Simulation summary

| crystal | symmetry | theory | density [g/cc] | mean nearest-neighbour distance [Å] | lattice parameter a [Å] | length of lattice vector c [Å] | ⟨d⟩ from the Rb site to its 6 NNs [Å] | measured |
|---|---|---|---|---|---|---|---|---|
| RbYS₂ | R-3m, rhombohedral | DFT-PBEsol | 3.752 | 2.876 | 4.017 | 22.66 | 3.275 | a = 4.044 Å (X-ray diffraction) |